Computed values

Q: What does DFT-LDA give for VO2 (Pmc21) (at 3 GPa) (remark: not the ground state; doubtful: the cells may differ in a second way, such as a distortion that only some of them made, so their differences needn't come from the stated change)?
A: The average DOS within approximately ±0.4 eV of the Fermi level is 0.871 states/eV per atom, the spin polarisation near the Fermi level is 0.32 % and the largest local magnetic moment (spin contribution) is 0.287 μB.

Q: What does DFT (PBE) give for NiCoPd$_{2}$Ge$_{2}$Si$_{2}$ (Pm)?
A: The ΔE$_{f}$ is -0.38 eV/atom.

Task: estimate the PBE0@PBE result for Cs$_{2}$O (R$\bar{3}$m) ([0001], [1$\bar{1}$00] shear strain component = +3%).
Answer: computed E$_{gap}$ 2.50 eV
Experimentally, Cs2O (R-3m) has a band gap of 2.0 eV (n-type).

Q: What does DFT-LDA give for Sn$_{2}$Pb$_{4}$Se$_{4}$TeS (Amm2) (remark: doubtful: it includes the strain energy of another functional's geometry)?
A: The ΔE$_{f}$ is -0.44 eV/atom.

Q: What does DFT (PBE) give for Ag?
A: The ⟨v$_{F}$⟩ is 13.91 10⁵ m/s, the Hill shear modulus is 27.94 GPa, the E$_{Hill}$ is 76.09 GPa, the elastic stiffness c11 is 111.6 GPa, the elastic stiffness c12 is 81.48 GPa and the elastic stiffness c44 is 42.21 GPa.
Experiment gives it a shear modulus of 30.3 GPa (293 K, isotropic aggregate), a Young's modulus of 76 GPa (fcc, 293 K), a C11 of 124 GPa (fcc, 298 K), a C12 of 93.4 GPa (A1, single crystal, 298 K, adiabatic) and a C44 of 46 GPa (cubic, single crystal, 298 K).

Task: estimate the MACE-MPA-0 (machine-learned potential) result for Ir$_{6}$ScAsP$_{3}$ (P$\bar{6}$) (remark: without LO-TO splitting).
Answer: highest phonon wavenumber at q = 0 (without LO–TO splitting) 455 1/cm

Q: What does DFT-LDA give for MgAg3 (Pm-3m) (on the lattice of MgPd3)?
A: The average DOS within approximately ±0.2 eV of the Fermi level is 0.255 states/eV per atom and the ⟨v$_{F}$⟩ is 12.03 10⁵ m/s.

Task: estimate the HSE06 hybrid DFT result for a sheet of MgMnSSe (remark: not the ground state).
Answer: magnetic moment per atom 1.25 μB per atom

Task: estimate the PBE+U result for Gd2Rh15Ga2C3 (R-3m).
Answer: magnetic moment per atom 0.64 μB per atom

Q: What does DFT (PBE) give for SnZrHf$_{2}$O$_{8}$ (P$\bar{4}$2m) (remark: doubtful)?
A: The hole effective mass (harmonic mean over directions) is 2.507 m_0.

Task: estimate the GFN1-xTB (tight binding) result for hexagonal close-packed Ti.
Answer: volume 18.3 Å³/atom
Measurements on Ti (P63/mmc) find a volume of 17.64 Å³/atom (diffraction).

Task: estimate the DFT (PBEsol) result for Si$_{8}$C$_{3}$Ge$_{5}$ (Pm) (under an applied pressure of 8 GPa).
Answer: average DOS within approximately ±0.4 eV of the Fermi level 0.174 states/eV per atom